- tetragonal AlIn2Zr in #139: DFT (r2SCAN) volume 20.6 Å^3/atom
- tetragonal GeLi2PbSe4 in #121: WC volume 23.7 Å^3/atom
- TiTaAuC in R3m: PET-MAD-S 1.6 (machine-learned potential) volume 14.3 Å^3/atom
- BeCu2GeTe4 in I-42m: MACE-MPA-0 (machine-learned potential) volume 26.5 Å^3/atom
- ZnGa2SiAs3P in Cm: r2SCAN+D4 volume 21.2 Å^3/atom
- rhombohedral Al3CoTi2 in #166: DFT (r2SCAN) volume 14.6 Å^3/atom
- tetragonal Cu5NiPt2 in #139: HSEsol volume 12.2 Å^3/atom
- tetragonal AuBaLaO4 in #107: OFR2 volume 15.8 Å^3/atom
- monoclinic Cd2MgSSe3Zn in #6: r2SCAN+SOC volume 25.7 Å^3/atom
- rutile VO2 in P42/mnm, +1.5% biaxial strain in the (110) plane: hybrid DFT (HSE06) volume 10.0 Å^3/atom [measured: unstrained VO2 (P42/mnm): volume = 9.77 Å³/atom (diffraction)]
- tetragonal As2In4PSb in #115: r2SCAN+D3(BJ) volume 28.9 Å^3/atom
- MgLaCuGa in F-43m: rVV10 volume 22.0 Å^3/atom
- trigonal HgS2Sn in #164: DFT (r2SCAN) volume 26.7 Å^3/atom
- Sc2GaN3 in I4/mmm, +1% biaxial strain in the (001) plane: hybrid DFT (HSE06) volume 10.9 Å^3/atom
- tetragonal ScTi5W2Zn4 in #139: DFT-PBEsol volume 15.7 Å^3/atom
- rhombohedral ordered AlAs0.2Sb0.8 in #160, at 6 gigapascals: AM05 volume 25.7 Å^3/atom
- Ga6BAs7 in R3m: DFT (r2SCAN) volume 21.5 Å^3/atom
- chalcopyrite As2CdSi in #122: HISS volume 23.6 Å^3/atom
- monoclinic AgCoTe4 in #10: DFT-PBEsol volume 23.9 Å^3/atom
- rhombohedral CoCu3 in #166: DFT-PBEsol volume 11.1 Å^3/atom
- tetragonal Ba2Br2MgS2 in #139: PET-OMat-S (machine-learned potential) volume 30.1 Å^3/atom
- tetragonal Ag2NiSi in #119: PET-OMat-S (machine-learned potential) volume 14.8 Å^3/atom
- monoclinic CaO6P2 in #12: optPBE-vdW volume 13.6 Å^3/atom [measured: CaO6P2 (Cc): volume = 12.78 Å³/atom (273 K, diffraction)]
- AsFCl2 in Cm: HSE06+D3(BJ) (remark: doubtful: it relaxed to a cell whose proportions differ from the given one's by over 8%) volume 26.2 Å^3/atom